compound & symmetry & case & functional & volume [A^3/atom] & experimental value \\
\hline
cubic ZnSe & - & -2% biaxial strain in the (001) plane & RPBE & 24.9 & unstrained ZnSe (F-43m): volume = 22.76 Å³/atom (diffraction) \\
hexagonal CdTe & - & - & Stillinger-Weber (force field) & 34.0 & CdTe (F-43m): volume = 34.01 Å³/atom (diffraction) \\
Ni₂MnO₃ & Immm, No. 71 & - & PBE+U & 10.0 & - \\
Ge9Si & R3m & -3.6% biaxial strain in the (0001) plane & PBE+D3 & 22.1 & - \\
HfZn₃MgO₆ & R3m, No. 160 & - & SevenNet-l3i5 (machine-learned potential) & 12.3 & - \\
NbZr2TiO8 & P-4m2 & - & MACE-MPA-0 (machine-learned potential) & 11.2 & - \\
Rh₂LaAs₂ & P4/nmm, No. 129 & - & GGA-PBE & 18.9 & - \\
AlIn₂AsSb₂ & Pm, No. 6 & -0.5% biaxial strain in the (010) plane & CHGNet 0.3.0 (machine-learned potential) & 31.7 & - \\
IrTiSi₂ & P2₁/m, No. 11 & +1.5% uniaxial strain along [001] & GGA-PBEsol & 14.0 & - \\
Ti₂BiLaO₆ & P4/mmm, No. 123 & - & GGA-PBE & 12.6 & - \\
In₅NP₃As & P1, No. 1 & Cm order & GGA-PBE & 24.6 & - \\
Mg₃CdS₂Se₂ & Cmm2, No. 35 & - & PET-OMat-S (machine-learned potential) & 25.7 & - \\
alpha-Ga₂O₃ & - & - & r²SCAN & 9.6 & Ga2O3 (C2/m): volume = 10.44 Å³/atom (273 K, diffraction) \\
Al₂CoMn & P4/mmm, No. 123 & - & GGA-PBE & 12.4 & - \\
Ba2SnTiO6 & Fm-3m & - & rSCAN & 13.4 & - \\
ZrSiO₄ & Cmmm, No. 65 & - & CHGNet 0.3.0 (machine-learned potential) & 10.5 & ZrSiO4 (I41/amd): volume = 10.94 Å³/atom (diffraction) \\
Cu2H2OS & Pm & -2.4% uniaxial strain along [010] & GGA-PBE & 11.8 & - \\
Zn₃Sb₂ & Pn3̄m, No. 224 & - & PBE+D3(BJ) & 25.0 & - \\
CdCl2-type NiCl₂ & - & - & vdW-DF-C09 & 18.3 & volume = 20.31 Å³/atom (diffraction) \\
elpasolite Rb2NaAlF6 & Fm-3m & - & SevenNet-l3i5+D3(BJ) (machine-learned potential) & 14.5 & - \\
NdLaO₃ & P3m1, No. 156 & +1.6% biaxial strain in the (0001) plane & SevenNet-l3i5 (machine-learned potential) & 16.4 & - \\
NiTaGe₂Si₂ & F222, No. 22 & - & GGA-PBE & 15.0 & - \\
ReNbSTe₃ & P3m1, No. 156 & - & vdW-DF-cx & 23.7 & - \\
TaGeSi & I4mm, No. 107 & - & r²SCAN & 15.3 & - \\